formula, symmetry, functional, remark, volume [Å³/atom], experimental value
VOCl, Pmmn, revTPSS, it relaxed far from the starting structure, 19.8, volume = 16.44 Å³/atom (diffraction)